Calculated properties

r²SCAN gives Ca4Ni2RhC5 in C2/m, #12 a bulk modulus of 87 GPa. r2SCAN+U gives YTi2O5 in Pmn2_1, #31 a bulk modulus of 103 GPa. r²SCAN predicts that SrMg2H6 in P4/mmm, #123 has a bulk modulus of 44 GPa. r2SCAN+rVV10 predicts that TiO(SO4)·H2O in P212121 has a bulk modulus of 44 GPa. r2SCAN+U gives MoO3 (molybdic oxide) in P4/nmm, #129 a bulk modulus of 108 GPa. r2SCAN+rVV10 predicts that Ca3SbBO3 in P6_3/mmc, #194 has a bulk modulus of 69 GPa. r²SCAN gives Ag2CdSnSe2S2 in C2, #5 a bulk modulus of 53 GPa. r²SCAN gives KBaP in P-62m, #189 a bulk modulus of 30 GPa. r2SCAN+U gives MnTi3V2(PO4)6 in R3, #146 a bulk modulus of 129 GPa. GGA-PBEsol gives Zr2S3 in C2/m, #12 a bulk modulus of 85 GPa. r2SCAN+rVV10 gives CaIn2P2 in P63/mmc a bulk modulus of 62 GPa. r2SCAN+rVV10 gives LiSrP3O9 in P-1 a bulk modulus of 56 GPa. GGA-PBEsol gives Zr2PbC MAX phase a bulk modulus of 128 GPa. r2SCAN+rVV10 gives ordered Ga0.75Al0.25Sb in P-43m, #215 a bulk modulus of 56 GPa. r²SCAN gives Fe2Cd in Fd-3m, #227 a bulk modulus of 114 GPa. r²SCAN gives hexagonal zinc metatitanate a bulk modulus of 194 GPa. r²SCAN gives NaSbSe2 in R-3m, #166 a bulk modulus of 40 GPa. r²SCAN predicts that Ni9Si2Sb in P4/mmm has a bulk modulus of 219 GPa. r²SCAN predicts that Ca2Al7 in C2/m has a bulk modulus of 60 GPa. r2SCAN+D4 predicts that C6ON4 in P21/c has a bulk modulus of 6 GPa. r²SCAN predicts that Sr2ZnSn3 in P63/mmc has a bulk modulus of 41 GPa. r²SCAN predicts that YCu in Pm-3m, #221 has a bulk modulus of 75 GPa. When it is measured, the bulk modulus is 70.1 GPa (single crystal, from measured single-crystal elastic constants). r2SCAN+U predicts that TiV2O4 in Fd-3m, #227 has a bulk modulus of 181 GPa. r²SCAN gives MgB9N in R-3m, #166 a bulk modulus of 216 GPa. r²SCAN predicts that Mn3C in Pnma has a bulk modulus of 116 GPa. r2SCAN+rVV10 gives As2Te2S in R-3m, #166 a bulk modulus of 37 GPa. r²SCAN gives KLiTe in P4/nmm a bulk modulus of 21 GPa. r²SCAN predicts that Hf2TiN3 in P6_3/mmc, #194 has a bulk modulus of 269 GPa. r²SCAN predicts that Pr2Ga in Pnma, #62 has a bulk modulus of 47 GPa. r2SCAN+rVV10 gives Hf2ZrN4 in Cmcm, #63 a bulk modulus of 251 GPa. r2SCAN+rVV10 gives ordered MoTe1.5Se0.5 in P3m1, #156 a bulk modulus of 42 GPa. r²SCAN gives In2AlP3 in Imm2, #44 a bulk modulus of 75 GPa.